First-principles data

hexagonal MoAlB4 (P6/mmm) by PET-OMat-S (machine-learned potential) (remark: without LO-TO splitting) -> top zone-centre optical mode 940 cm⁻¹
trigonal Ga2AlN3 (P3m1), P = 20 GPa by GW (G0W0@HSE06) -> calculated bandgap energy 4.8 eV; vs experimental value: Ga2AlN3 (alloy, P63mc): band gap 4.09 eV (film, photoluminescence peak)